DFT results

- FeInRuTa (space group F-43m, #216): N12 volume per atom 15 Å³/atom
- C4H5NO4S (space group P-1, #2): PET-OMat-S+D3(BJ) (machine-learned potential) volume per atom 10 Å³/atom; vs measured: volume 10.29 Å³/atom (150 K, diffraction)
- NaSrHfBiO6 (space group F-43m): MACE-MPA-0 (machine-learned potential) volume per atom 14 Å³/atom
- FeGa5U (space group P4/mmm, #123): PBEsol volume per atom 17 Å³/atom